[DFT (PBEsol)] half-Heusler TiPtGe (F-43m), at 6 GPa: compression modulus = 196 GPa
[PET-OMAD-S (machine-learned potential)] tetragonal potassium bifluoride: compression modulus = 28 GPa; vs lab value: bulk modulus = 25.1 GPa (powder)